When Hf₂GeSiO₈ (space group I4̄m2) is calculated with an optimally tuned hybrid (PBE-based, with a spin-orbit correction), the computed Eg^dir − Eg (optimally tuned hybrid) is 0.00 eV.
When TlI₃ (space group Cmcm) is calculated with r²SCAN+rVV10, the mass per unit volume is 5.72 g/cm³, the energy relative to the most stable decomposition products is 49 meV atom⁻¹ and the cohesion energy is 2.01 eV/atom.
We ran r²SCAN on Pt5SnBi (space group I4/mmm) and found that its net magnetic moment μ is 0.00 μB/atom.
We ran r²SCAN on Cu₃Ir₃S₈ (space group R3̄m) and found that its E_form is -0.42 eV/atom.
We ran r²SCAN on the (011̄) facet of CoNi₇Si₈ (space group P1̄) (no spin) and found that its specific surface energy is 2.05 J/m2.
We ran r²SCAN on Ba₂Ir₂Al (space group C2/c) and found that its E_form is -0.42 eV/atom.
We ran r²SCAN+rVV10 on Ba₂TaAs₃ (space group Pnma) and found that its E_form is -1.09 eV/atom.
When α-SnWO₄ is calculated with r²SCAN+rVV10, the bulk modulus B0 is 89 GPa. In experiments on SnWO4 (Pnna), the bulk modulus is 73.6 GPa (synchrotron powder XRD in a diamond-anvil cell).